Compound, Symmetry, System, experiment, Functional, Remark, Result
YCaTeSe, R3m, -, -, PET-OMat-S (machine-learned potential), without LO-TO splitting, highest Γ-point phonon frequency 187 cm^-1
ordered Ge0.5Si2.5N4, F-43m, +0.8% uniaxial strain along [111], -, DFT (PBEsol), without LO-TO splitting, highest Γ-point phonon frequency 952 cm^-1
La2PtGe (lanthanum platinum germanide), Amm2, -, -, rMS-RPBEl, -, cell volume per atom 26.1 Å^3/atom
FeC2N2S2, C2/m, +0.75% uniaxial strain along [100], "unstrained FeC2N2S2 (C2/m): ordered moment = 4.95 μB (for Fe, 10 K, neutron powder diffraction)", HSE06 hybrid DFT, not the ground state, maximum spin magnetic moment on a single atom 3.475 μB
Mg2La2Pd intermetallic, I4/mmm, -1.5% biaxial strain in the (001) plane, -, DFT (PBEsol), doubtful, energy difference ΔE with respect to the unstrained lattice 2.049 meV/atom
C40 CrSi2, P6_222, "+4.5% uniaxial strain along [11-20], other dimensions held", -, HSE06 hybrid DFT, -, lowest optical phonon frequency at Γ (imaginary shown as negative) 207.7 cm^-1
LaScO3 (lanthanum scandium oxide), R-3, on the lattice of LaLuO3, unstrained LaScO3 (Pnma): band gap = 6.0 eV (onset of optical conductivity), B3PW91, -, calculated VBM–CBM gap 5.76 eV
ScNbO4 (scandium niobium oxide), I4_1/a, -, -, DFT (PBEsol), -, hole effective mass (harmonic mean over directions) 1.695 m0; energy per atom referenced to the P2/c structure 26.88 meV/atom
Ba2SrO3 (barium strontium oxide), Cmcm, at 4.5 GPa, -, rigid-ion Morse (force field), -, cell volume per atom 18.4 Å^3/atom
ordered Mg0.6Zn0.4O, C2/m, -1.5% biaxial strain in the (010) plane, -, HSE06 hybrid DFT, -, maximum first-shell bond length around magnesium 2.106 Å; ε_zz (z normal to the (010) plane) 0.918 %
ordered BeCdSe0.5Te1.5, Amm2, -, -, PBEsol+U, -, cell volume per atom 26.3 Å^3/atom
Ti2VAlN2 (titanium vanadium aluminum nitride), Imm2, -, -, r2SCAN meta-GGA, "doubtful: the average over energy may be far from the value at the Fermi level itself, and can even change the other way", DOS near E_F (about ±0.2 eV) 0.597 states/eV per atom